According to PET-OMAD-S (machine-learned potential), Cu3AsS4 (space group P-43m) (+1.6% biaxial strain in the (001) plane) has a cell volume per atom of 18.0 Å3/atom. Experimentally, unstrained Cu3AsS4 (Pmn21) has a volume of 18.46 Å³/atom (diffraction).

At the DFT-LDA level, Zr3As (space group Pm-3n) shows a cell volume per atom of 19.2 Å3/atom.

According to DFT (r2SCAN), orthorhombic SrMg<sub>2</sub>Au (space group Cmcm) has a cell volume per atom of 26.2 Å3/atom.

At the HISS level, monoclinic In<sub>5</sub>AlGa<sub>2</sub>N<sub>8</sub> (space group Cm) shows a cell volume per atom of 13.4 Å3/atom.